Calculated properties

Formula & Space group & Case & Functional & Remark & Result & measured \\
\hline
intermetallic ZrTaV4 & Cm, #8 & - & PET-OMAD-S (machine-learned potential) & - & V/N 15 Å3/atom & - \\
In5Sb3S3 & Pmm2, #25 & - & WC & doubtful: it includes the strain energy of another functional's geometry & E_form -0.2 eV atom⁻¹ & - \\
intermetallic Au8InSn2 & C2/m, #12 & ε_biax = -2.25% in the (001) plane, all other strains zero & GGA-PBEsol & - & DOS near E_F (about ±0.4 eV) 0.319 states/eV per atom; elastic strain energy 16.63 meV per atom; direction-averaged in-plane stress σ_ip (positive for tension) -6.801 GPa & - \\
Hg7Se5Te2 & R3m & - & PET-OMAD-S (machine-learned potential) & - & V/N 30 Å3/atom & - \\
sodium titanium selenide (NaTiSe4) & P2_1/c, #14 & +2% (010) biaxial strain & HSE06 hybrid DFT & - & calculated VBM–CBM gap 1.8 eV & - \\
C14H24Si2 & C2/m & - & r²SCAN+D3(BJ) & doubtful & electron effective mass 2.68 m0 & - \\
intermetallic CoNi4Cu4In3 & P3m1, #156 & at 3 gigapascals & HISS & doubtful & V/N 13 Å3/atom & - \\
indium gallium aluminum phosphide (InGa2Al2P5) & I-4m2, #119 & - & GGA-PBEsol & - & electron effective mass 0.29 m0 & - \\
Hg2Cd3SSe4 & R3m, #160 & - & HSE06 hybrid DFT & - & V/N 28 Å3/atom & - \\
Sb2TeO6 & Cmce, #64 & - & revM11 & - & calculated minimum vertical band gap 7.247 eV; optical transition energy (median) 13.11 eV & - \\
C6H8N10O10 & P-1, #2 & +1.6% (010) biaxial strain & r²SCAN+D3(BJ) & - & V/N 10 Å3/atom & unstrained C6H8N10O10 (P-1): volume = 10.11 Å³/atom (173 K, diffraction) \\
Sn3SeTe2 & P-3m1, #164 & +1% [0001] uniaxial strain & r2SCAN meta-GGA & - & average lateral strain -0.307 % & - \\
Cu2As2SeS & Pc, #7 & with the lattice vectors of Au2As2SeS & DFT-LDA & - & DOS near E_F (about ±0.4 eV) 0.280 states/eV per atom & - \\
lithium strontium silver oxide (LiSr2AgO4) & P4/mmm, #123 & - & B3PW91 & - & calculated minimum vertical band gap 2.642 eV & - \\
zirconium tin platinum selenide (ZrSnPt3Se10) & P3m1, #156 & - & GFN1-xTB (tight binding) & doubtful: it relaxed to a cell whose proportions differ from the given one's by over 8% & V/N 20 Å3/atom & - \\
gadolinium manganese silicide (GdMnSi) & P4/nmm, #129 & ε_biax = +1% in the (100) plane, all other strains zero & r2SCAN meta-GGA & - & net spin moment 3.2 μ_B/atom & unstrained GdMnSi (PbFCl type, P4/nmm): saturation moment per atom = 1.7 μB (77 K, magnetisation) \\
intermetallic Mn5Fe2Pt3 & P4/mmm, #123 & with the lattice vectors of Mn5Fe2Ni3 & HSE06 hybrid DFT & - & calculated VBM–CBM gap 0.0 eV & - \\
lithium hafnium rhodium germanide (LiHfRhGe) & F-43m, #216 & - & vdW-DF-C09 & - & bulk modulus K 149 GPa & - \\
chromium silicide (CrSi2) & Fddd, #70 & +3.38% [010]/[100] shear strain & r2SCAN meta-GGA & - & optical transition energy (median) 2.624 eV; elastic strain energy 7.617 meV per atom; shearing stress 6.240 GPa & - \\
Ga2AlB2N5 & R3m, #160 & - & GGA-PBEsol & - & electron effective mass 0.42 m0 & - \\
GaAl3As2P2 & Pm, #6 & - & r2SCAN meta-GGA & - & E_form -0.6 eV atom⁻¹ & - \\
scandium indium oxide (ScInO3) & P6_3/mmc, #194 & - & r2SCAN meta-GGA & - & electron effective mass 0.31 m0 & - \\
hexagonal GeSb4Te7 & P-3m1, #164 & +4.5% [0001]/[1-100] shear strain & SCAN+rVV10 & - & elastic strain energy 6.443 meV per atom; shearing stress 1.490 GPa & - \\
intermetallic TiTaMo4 & F-43m, #216 & - & WC & - & DOS near E_F (about ±0.2 eV) 0.733 states/eV per atom & - \\
Ba4NiAgO8 & Cmmm & - & r²SCAN-L & - & DOS near E_F (about ±0.4 eV) 0.763 states/eV per atom; spin polarization near E_F -21.31 %; max. atomic spin moment m_s 0.221 μB & - \\
VIr2 & Cmcm & - & HSE06 hybrid DFT & - & DOS near E_F (about ±0.2 eV) 0.669 states/eV per atom & - \\
calcium cadmium sulfide (CaCd2S3) & C2/m, #12 & - & PET-OMat-S (machine-learned potential) & - & polycrystalline shear modulus in the Voigt-Reuss-Hill approximation 29.44 GPa; Young's modulus E in the Hill approximation 76.46 GPa; Poisson's ratio (Hill) 0.298; polycrystalline longitudinal elastic wave velocity v_l 4.717 km s⁻¹; polycrystalline transverse sound velocity 2.529 km s⁻¹; Debye temperature Θ_D from the average sound velocity 301.4 K & - \\
lead cadmium telluride (Pb3CdTe4) & R-3m, #166 & - & HSE06 hybrid DFT & - & V/N 33 Å3/atom & - \\
intermetallic SrBaBi & I4/mmm, #139 & - & PET-OMat-S (machine-learned potential) & - & E_form -0.7 eV atom⁻¹ & - \\
scandium zirconium phosphide (ScZrP2) & R-3m, #166 & -2.4% [0001] uniaxial strain & GGA-PBEsol & - & V/N 18 Å3/atom & - \\
In4Ga2Se5S & P3m1, #156 & at 4 gigapascals & r²SCAN+D3(BJ) & - & calculated VBM–CBM gap 1.0 eV & - \\
NiZnAs & P4/nmm & - & r2SCAN meta-GGA & - & E_form -0.3 eV atom⁻¹ & - \\